{"compound": "ordered Ga0.25Al0.75P0.25As0.75", "space_group": "Cm, monoclinic", "method": "PET-OMat-S (machine-learned potential)", "remark": "without LO-TO splitting", "highest optical phonon frequency at Γ [cm⁻¹]": 404}
{"compound": "CaNbNO2", "space_group": "P4mm, tetragonal", "method": "DFT-LDA", "remark": "without LO-TO splitting", "highest optical phonon frequency at Γ [cm⁻¹]": 830}
{"compound": "MnFe2ZnN", "space_group": "P4/mmm", "system": "+2% biaxial strain in the (110) plane, other dimensions held", "method": "PET-OMat-S (machine-learned potential)", "remark": "without LO-TO splitting", "highest optical phonon frequency at Γ [cm⁻¹]": 575}
{"compound": "MgTiRuIr", "space_group": "F-43m, cubic", "system": "(111) plane strained biaxially by +2%", "method": "PET-MAD-S 1.6 (machine-learned potential)", "remark": "without LO-TO splitting", "highest optical phonon frequency at Γ [cm⁻¹]": 335}
{"compound": "gamma-MoC", "space_group": "P-6m2", "system": "+1% biaxial strain in the (0001) plane", "method": "DFT-LDA", "remark": "without LO-TO splitting", "highest optical phonon frequency at Γ [cm⁻¹]": 613}
{"compound": "RbGaF4", "space_group": "P4/mmm, tetragonal", "method": "PET-MAD-S 1.6 (machine-learned potential)", "remark": "without LO-TO splitting", "highest optical phonon frequency at Γ [cm⁻¹]": 567}
{"compound": "CaScZn4", "space_group": "Pmmm", "system": "+2% biaxial strain in the (001) plane, other dimensions held", "method": "PET-MAD-S 1.6 (machine-learned potential)", "remark": "without LO-TO splitting", "highest optical phonon frequency at Γ [cm⁻¹]": 210}
{"compound": "CuSiSO2", "space_group": "Pmc21, orthorhombic", "system": "at a pressure of 1 GPa", "method": "rVV10", "remark": "without LO-TO splitting", "highest optical phonon frequency at Γ [cm⁻¹]": 904}
{"compound": "TiWGeSi3", "space_group": "P4mm, tetragonal", "method": "DFT (PBEsol)", "remark": "without LO-TO splitting", "highest optical phonon frequency at Γ [cm⁻¹]": 358}
{"compound": "AgHg2InSe4", "space_group": "I-42m, tetragonal", "method": "SOGGA", "remark": "without LO-TO splitting", "highest optical phonon frequency at Γ [cm⁻¹]": 201}
{"compound": "Ca2AuSb", "space_group": "Fm-3m", "method": "r2SCAN meta-GGA", "remark": "without LO-TO splitting", "highest optical phonon frequency at Γ [cm⁻¹]": 179}
{"compound": "ordered Ga0.6Al0.4P0.6Sb0.4", "space_group": "R3m, rhombohedral", "method": "DFT (PBEsol)", "remark": "without LO-TO splitting", "highest optical phonon frequency at Γ [cm⁻¹]": 429}
{"compound": "CsLiPbF6", "space_group": "P312, trigonal", "method": "SevenNet-l3i5 (machine-learned potential)", "remark": "without LO-TO splitting", "highest optical phonon frequency at Γ [cm⁻¹]": 451}
{"compound": "BaAg2TiF8", "space_group": "P2/m, monoclinic", "system": "biaxially strained by +1.5% in the (100) plane, cell otherwise fixed", "method": "r2SCAN meta-GGA", "remark": "without LO-TO splitting", "highest optical phonon frequency at Γ [cm⁻¹]": 587}
{"compound": "NiPd3In2", "space_group": "P-3m1, trigonal", "system": "in the NiCu3In2 lattice", "method": "r2SCAN meta-GGA", "remark": "without LO-TO splitting", "highest optical phonon frequency at Γ [cm⁻¹]": 246}
{"compound": "Mg2BeZn3Te6", "space_group": "P3m1, trigonal", "method": "r2SCAN meta-GGA", "remark": "without LO-TO splitting", "highest optical phonon frequency at Γ [cm⁻¹]": 458}
{"compound": "Zr3N2", "space_group": "R-3m, rhombohedral", "system": "uniaxially strained by -1.2% along [1-100]", "method": "PET-MAD-S 1.6 (machine-learned potential)", "remark": "without LO-TO splitting", "highest optical phonon frequency at Γ [cm⁻¹]": 468}
{"compound": "K3H2F", "space_group": "Immm, orthorhombic", "system": "at a pressure of 3 GPa", "method": "r2SCAN meta-GGA", "remark": "without LO-TO splitting", "highest optical phonon frequency at Γ [cm⁻¹]": 803}
{"compound": "HfPd5Zn", "space_group": "P4/mmm, tetragonal", "method": "DFT (PBEsol)", "remark": "without LO-TO splitting", "highest optical phonon frequency at Γ [cm⁻¹]": 248}
{"compound": "BaTiO3", "space_group": "Amm2", "system": "+2.25% shear strain between [100] and [001]", "method": "r2SCAN meta-GGA", "remark": "without LO-TO splitting", "highest optical phonon frequency at Γ [cm⁻¹]": 554, "lab value": "unstrained BaTiO3 (Amm2): highest zone-centre phonon 532 cm⁻¹ (Raman scattering)"}
{"compound": "potassium aluminate", "space_group": "C2, monoclinic", "method": "DFT (PBEsol)", "remark": "without LO-TO splitting", "highest optical phonon frequency at Γ [cm⁻¹]": 821}
{"compound": "TaSi2C3", "space_group": "P3m1, trigonal", "method": "MACE-MPA-0 (machine-learned potential)", "remark": "without LO-TO splitting", "highest optical phonon frequency at Γ [cm⁻¹]": 724}
{"compound": "InAl2BAs4", "space_group": "R3m, rhombohedral", "method": "GFN1-xTB (tight binding)", "remark": "without LO-TO splitting", "highest optical phonon frequency at Γ [cm⁻¹]": 598}
{"compound": "TaV3In2C2", "space_group": "P3m1, trigonal", "method": "DFT (PBEsol)", "remark": "without LO-TO splitting", "highest optical phonon frequency at Γ [cm⁻¹]": 693}